Computed values

crystal; symmetry; theory; V/N [A^3/atom]; experiment
Sc2OsAu; #225; r2SCAN+rVV10; 17.5; -
BaSrNb4N8; #162; r²SCAN; 17.0; -
Ba3SrNb2O9; #164; r²SCAN; 15.7; Ba3SrNb2O9 (P63/mmc): volume 16.33 Å³/atom (diffraction)
ZnTeO4; #14; r²SCAN; 11.3; -